Computed values

Compound  Space group  Case  Theory  Result  measured
Al3Ir2Mn  P4/mmm  -2.4% (110) biaxial strain  GGA-PBEsol  lattice constant a 2.938 Å; lattice constant c 8.754 Å; density 11.44 g/cm³; mean distance to the nearest neighbour 2.488 Å; shortest distance from Al to its first shell of neighbours 2.457 Å; longest distance from Al to its first shell of neighbours 3.000 Å  -
O8Pd4Sr  R-3m  +3% (0001) biaxial strain  r²SCAN  lattice constant a 6.387 Å; lattice constant c 17.07 Å; density 5.297 g/cm³; mean distance to the nearest neighbour 2.101 Å; shortest distance from Pd to its first shell of neighbours 2.049 Å; longest distance from Pd to its first shell of neighbours 2.153 Å  -
CaTiGe2O7  C2  -0.5% biaxial strain in the (001) plane  HSE06  lattice constant a 6.830 Å; lattice constant b 8.421 Å; lattice constant c 4.798 Å; density 4.226 g/cm³; mean distance to the nearest neighbour 1.800 Å; shortest distance from O to its first shell of neighbours 1.719 Å  -
Ag3AuHg2O8  P-1  +1% [100] uniaxial strain  HSE06  lattice constant a 6.043 Å; lattice constant b 5.977 Å; lattice constant c 6.555 Å; density 9.601 g/cm³; mean distance to the nearest neighbour 2.049 Å; shortest distance from Hg to its first shell of neighbours 2.453 Å  -
Pd3Pt  Cmmm  -  GGA-PBEsol  lattice constant a 5.491 Å; lattice constant b 7.775 Å; lattice constant c 2.743 Å; density 14.59 g/cm³; mean distance to the nearest neighbour 2.743 Å  -
Ag2MgO4Si  I-4  P = 6 GPa  HSE06  lattice constant a 4.909 Å; lattice constant c 8.252 Å; density 5.546 g/cm³; mean distance to the nearest neighbour 1.842 Å; shortest distance from Mg to its first shell of neighbours 1.915 Å; longest distance from Mg to its first shell of neighbours 1.915 Å  -
Au2Nb3  I4/mmm  +3% [001] uniaxial strain  r²SCAN  lattice constant a 3.367 Å; lattice constant c 15.74 Å; density 12.52 g/cm³; mean distance to the nearest neighbour 2.845 Å; shortest distance from Au to its first shell of neighbours 2.846 Å; longest distance from Au to its first shell of neighbours 3.367 Å  unstrained Au2Nb3 (I4/mmm): a = 3.38, c = 15.18 Å (diffraction)
La2Cd2Ge  Cmcm  -0.75% uniaxial strain along [100]  r²SCAN  lattice constant a 4.268 Å; lattice constant b 28.58 Å; lattice constant c 4.645 Å; density 6.742 g/cm³; mean distance to the nearest neighbour 2.957 Å; shortest distance from Cd to its first shell of neighbours 2.724 Å  -
C26H18N4Ni  Cmc21  -  r²SCAN+rVV10  lattice constant a 20.27 Å; lattice constant b 12.77 Å; density 1.670 g/cm³; mean distance to the nearest neighbour 1.171 Å; shortest distance from N to its first shell of neighbours 1.323 Å; longest distance from N to its first shell of neighbours 1.399 Å  a = 20.428, b = 12.905, c = 6.973 Å (150 K, diffraction, on the paper's own axes)
Br6IK  P-1  -  r²SCAN  lattice constant a 5.429 Å; lattice constant b 7.370 Å; lattice constant c 8.222 Å; density 3.547 g/cm³; mean distance to the nearest neighbour 2.700 Å  -
AlO3Ti  R-3  -  r²SCAN  lattice constant a 4.897 Å; lattice constant c 13.78 Å; density 4.278 g/cm³; mean distance to the nearest neighbour 1.886 Å; shortest distance from Al to its first shell of neighbours 1.855 Å; longest distance from Al to its first shell of neighbours 1.975 Å  -
CoGeMn2  P4/mmm  -1.5% (001) biaxial strain  GGA-PBEsol  lattice constant a 3.522 Å; lattice constant c 3.672 Å; density 8.803 g/cm³; mean distance to the nearest neighbour 2.490 Å; shortest distance from Co to its first shell of neighbours 2.490 Å; longest distance from Co to its first shell of neighbours 2.544 Å  -
GeI6Mn2  P-31m  -  rev-vdW-DF2  lattice constant a 7.197 Å; lattice constant c 6.785 Å; density 5.150 g/cm³; mean distance to the nearest neighbour 2.907 Å  -
LiRhSnZr  F-43m  -  GGA-PBEsol  lattice constant a 6.399 Å; density 8.108 g/cm³; mean distance to the nearest neighbour 2.771 Å  -
Bi6S2Te7  C2/m  -1.5% (100) biaxial strain  r²SCAN+D3(BJ)  lattice constant a 21.02 Å; lattice constant b 4.247 Å; lattice constant c 14.06 Å; density 7.495 g/cm³; mean distance to the nearest neighbour 2.946 Å; shortest distance from Bi to its first shell of neighbours 2.721 Å  -
Mn3Sn2  Pnma  -  GGA-PBEsol  lattice constant a 7.257 Å; lattice constant b 5.276 Å; lattice constant c 8.252 Å; density 8.455 g/cm³; mean distance to the nearest neighbour 2.560 Å; shortest distance from Sn to its first shell of neighbours 2.579 Å  a = 7.555, b = 5.499, c = 8.584 Å (X-ray powder diffraction, on the paper's own axes)
TiCoNiAl  F-43m  -  GGA-PBEsol  lattice constant a 5.798 Å; density 6.560 g/cm³; mean distance to the nearest neighbour 2.510 Å  -
MoTlOCl4  C2  +1% uniaxial strain along [001]  r²SCAN+rVV10  lattice constant a 11.78 Å; lattice constant b 4.014 Å; lattice constant c 7.415 Å; density 4.620 g/cm³; mean distance to the nearest neighbour 2.291 Å; shortest distance from O to its first shell of neighbours 1.696 Å  -
AgCo8Nb3  P3m1  P = 12 GPa  GGA-PBEsol  lattice constant a 4.617 Å; lattice constant c 7.541 Å; density 10.24 g/cm³; mean distance to the nearest neighbour 2.408 Å; mean distance from the Ag site to its 16 nearest neighbours 2.731 Å  -
Cu2O4Zn  I41/a  -1.2% (001) biaxial strain  r²SCAN  lattice constant a 5.284 Å; lattice constant c 9.582 Å; density 6.368 g/cm³; mean distance to the nearest neighbour 1.863 Å; shortest distance from Cu to its first shell of neighbours 1.823 Å; longest distance from Cu to its first shell of neighbours 1.841 Å  -
C54 TiGe2  Fddd  -  GGA-PBEsol  lattice constant a 5.002 Å; lattice constant b 8.525 Å; lattice constant c 8.727 Å; density 6.894 g/cm³; mean distance to the nearest neighbour 2.607 Å  a = 8.611, b = 5.031, c = 8.789 Å (powder XRD, on the paper's own axes), density = 6.69 g/cm³ (TiSi2 type, X-ray)
C3Nb2Ta  Immm  P = 3 GPa  r²SCAN  lattice constant a 3.156 Å; lattice constant b 4.462 Å; lattice constant c 9.471 Å; density 10.03 g/cm³; mean distance to the nearest neighbour 2.223 Å; mean distance from the C site to its 6 nearest neighbours 2.232 Å  -
Bi2GaS6Sb  R3m  -  r²SCAN+D3(BJ)  lattice constant a 3.856 Å; lattice constant c 55.20 Å; density 5.618 g/cm³; mean distance to the nearest neighbour 2.661 Å; shortest distance from Ga to its first shell of neighbours 2.443 Å; longest distance from Ga to its first shell of neighbours 2.739 Å  -
HfZr3N4  C2/m  -1.5% uniaxial strain along [100]  r²SCAN  lattice constant a 10.56 Å; lattice constant b 3.243 Å; lattice constant c 5.622 Å; density 8.900 g/cm³; mean distance to the nearest neighbour 2.252 Å; shortest distance from N to its first shell of neighbours 2.232 Å  -
Se3SrZr  Pnma  -  r²SCAN  lattice constant a 9.034 Å; lattice constant b 3.990 Å; lattice constant c 14.57 Å; density 5.256 g/cm³; mean distance to the nearest neighbour 2.758 Å; shortest distance from Sr to its first shell of neighbours 3.196 Å  -
PdCu8  I4/mmm  +1.2% uniaxial strain along [001]  r²SCAN  lattice constant a 7.642 Å; lattice constant c 3.677 Å; density 9.509 g/cm³; mean distance to the nearest neighbour 2.510 Å; shortest distance from Pd to its first shell of neighbours 2.578 Å; longest distance from Pd to its first shell of neighbours 2.603 Å  -
Ta2Ni3  P4/nmm  -0.5% biaxial strain in the (001) plane  r²SCAN  lattice constant a 3.130 Å; lattice constant c 13.68 Å; density 13.33 g/cm³; mean distance to the nearest neighbour 2.571 Å; shortest distance from Ni to its first shell of neighbours 2.569 Å; longest distance from Ni to its first shell of neighbours 2.638 Å  -
Hf4S4Se6Sn  P3m1  -  r²SCAN+rVV10  lattice constant a 3.714 Å; lattice constant c 30.48 Å; density 6.543 g/cm³; mean distance to the nearest neighbour 2.615 Å; shortest distance from Hf to its first shell of neighbours 2.545 Å; longest distance from Hf to its first shell of neighbours 2.671 Å  -
CuGe2La2Ni  P-6m2  -  GGA-PBEsol  lattice constant a 4.161 Å; lattice constant c 8.392 Å; density 7.198 g/cm³; mean distance to the nearest neighbour 2.649 Å  -
Ag2O4SiZn  Pc  +1.6% (001) biaxial strain  r²SCAN  lattice constant a 5.563 Å; lattice constant b 5.545 Å; lattice constant c 8.721 Å; density 5.883 g/cm³; mean distance to the nearest neighbour 1.850 Å; shortest distance from Si to its first shell of neighbours 1.635 Å  Ag2O4SiZn (Pc): a = 5.42 Å (powder X-ray diffraction, on the paper's own axes)
ordered Cu2Zn0.5Cd0.5AlTe4  Amm2  +0.5% (001) biaxial strain  r²SCAN  lattice constant a 8.575 Å; lattice constant b 8.560 Å; lattice constant c 12.16 Å; density 5.608 g/cm³; mean distance to the nearest neighbour 2.598 Å; shortest distance from Cd to its first shell of neighbours 2.797 Å  -
NiPd2  Pnma  ferromagnetic  r²SCAN  lattice constant a 5.325 Å; lattice constant b 3.882 Å; lattice constant c 7.953 Å; density 10.97 g/cm³; mean distance to the nearest neighbour 2.593 Å  -